| formula | space group | case | theory | remark | result | observed |
|---|---|---|---|---|---|---|
| Sn5Si9 | R3m | +2.4% uniaxial strain along [11-20] | GGA-PBE | - | cell volume per atom 26.0 Å³/atom | - |
| In2GaAlO6 | Cm | - | r²SCAN | doubtful: it includes the strain energy of another functional's geometry | formation energy from the elements -2.17 eV per atom | - |
| cubic Ta3Sb | Pm-3n | - | GGA-PBE | - | density of electronic states g(E) within roughly 0.2 eV on either side of the Fermi level 0.365 states/eV per atom | - |
| trigonal CuAl5 | P-3m1 | uniaxially strained by -4.5% along [0001] | r²SCAN | - | cell volume per atom 15.0 Å³/atom | - |
| tetragonal La2CoO4 | I4/mmm | under biaxial strain of +2% in the (110) plane | GGA-PBE | - | computed Eg 0.00 eV | - |
| orthorhombic Bi2CrO5 | Cmc21 | - | PBE+U | - | lattice parameter a 15.74 angstrom; b lattice parameter 5.630 angstrom; unit-cell edge length c 5.506 angstrom | - |
| perovskite EuTiO3 | Pm-3m | under biaxial strain of +1% in the (001) plane | GGA-PBEsol | - | cell volume per atom 11.8 Å³/atom | unstrained EuTiO3 (Pm-3m): volume 11.91 Å³/atom (diffraction) |
| monoclinic Ag2CuSn | Pm | uniaxially strained by +3.6% along [010] | GGA-PBE | - | distance from Ag to its farthest first-shell neighbor 3.091 angstrom; avg. transverse strain εT -1.327 % | - |
| orthorhombic W2MoO9 | Cmmm | under biaxial strain of +2% in the (001) plane | GGA-PBE | - | average in-plane stress (tensile positive) 8.075 GPa | - |
| hexagonal LuH3O3 | P63 | under biaxial strain of +3% in the (11-20) plane | GGA-PBEsol | - | reciprocal of the direction-averaged inverse hole effective mass 1.063 m0; strain energy Es 6.650 meV per atom; average in-plane stress (tensile positive) 4.776 GPa | - |
| TaSnS2Se2 | P3m1 | - | r2SCAN+rVV10 | - | density of electronic states g(E) within roughly 0.2 eV on either side of the Fermi level 0.445 states/eV per atom | - |
| tetragonal ordered W0.5Mo0.5O3 | P4mm | under biaxial strain of -1% in the (001) plane | GGA-PBEsol | - | cell volume per atom 13.8 Å³/atom | - |
| SnPt2SSe5 | - | freestanding sheet, uniaxially strained in-plane by +1%, normal to a shortest lattice vector, remaining dimensions unchanged | GGA-PBE | - | strain energy Es 0.779 meV per atom; uniaxial stress (tension positive) 0.676 N/m | - |
| GdBi3Fe4O12 | Pm | - | PBE+U | - | net spin moment 0.35 μ_B/atom | - |
| ZnIn2S4 | Aem2 | - | GGA-PBEsol | - | formation energy from the elements -0.64 eV per atom | - |
| SnSSe | - | freestanding sheet | PET-OMat-S (machine-learned potential) | - | average two-dimensional elastic modulus E2D 56.74 N/m | - |
| tetragonal Ga3SbS4 | I4/mmm | - | MACE-MPA-0 (machine-learned potential) | - | cell volume per atom 21.1 Å³/atom | - |
| cubic Na3NbSe4 | I-43m | - | GGA-PBE | - | formation energy from the elements -0.97 eV per atom | - |
| Al4P3As | R3m | +1% uniaxial strain along [11-20] | GGA-PBEsol | - | unit-cell edge length c 76.38 angstrom; density 2.706 g cm⁻³; nearest-neighbor distance averaged over all atoms 2.378 angstrom; shortest Al–neighbor distance in the first coordination shell 2.369 angstrom; distance from Al to its farthest first-shell neighbor 2.454 angstrom; avg. transverse strain εT -0.265 % | - |
| cubic TaMnRuAl | F-43m | - | vdW-DF-cx | - | net spin moment 0.23 μ_B/atom | - |
| zinc-blende CdS | F-43m | (110) biaxial strain, ε∥ = +1.5%, ε⊥ = 0 | PET-OMat-S (machine-learned potential) | - | strain energy Es 4.338 meV per atom; average in-plane stress (tensile positive) 1.706 GPa | - |
| orthorhombic ordered HfS1.5Te0.5 | Ima2 | - | r²SCAN | - | computed lowest direct bandgap 0.201 eV | - |
| pyrite PtP2 | - | under biaxial strain of +1.5% in the (001) plane | GGA-PBEsol | - | conduction-band effective mass 0.22 m0 | - |
| HgCl | I4/mmm | +2% biaxial strain in the (100) plane | rev-vdW-DF2 | - | cell volume per atom 27.7 Å³/atom | unstrained HgCl (I4/mmm): volume 27.35 Å³/atom (diffraction) |
| K2SeBr6 | Fm-3m | -0.5% uniaxial strain along [110] | r²SCAN | - | strain energy Es 0.077 meV per atom; uniaxial stress (tension positive) -0.113 GPa | - |
| InGa2Al3N6 | Cm | at 8 GPa | GGA-PBE | - | conduction-band effective mass 0.23 m0 | - |
| zinc-blende MgTe | - | - | GGA-PBEsol | without LO-TO splitting | highest Γ-point phonon frequency 238 cm^-1 | MgTe (phase not stated): zone-centre TO phonon 235 cm⁻¹ (300 K, Raman spectroscopy) |
| orthorhombic HfV4N5 | Immm | - | GFN1-xTB (tight binding) | without LO-TO splitting | highest Γ-point phonon frequency 709 cm^-1 | - |
| hexagonal LaEuRu4Al6 | P6/mmm | - | MACE-MPA-0 (machine-learned potential) | - | lowest optical phonon frequency at Γ (imaginary shown as negative) -30.62 cm^-1 | - |
| orthorhombic ErTiC4 | Pmmm | using the ErHfC4 cell parameters | r²SCAN | - | net spin moment 0.47 μ_B/atom | - |
| YLuAl2O6 | P-3m1 | - | PBE0@PBE | - | computed lowest direct bandgap 6.517 eV | - |
| cubic SnOS | P213 | - | HSE06@PBE | - | computed Eg 0.84 eV | - |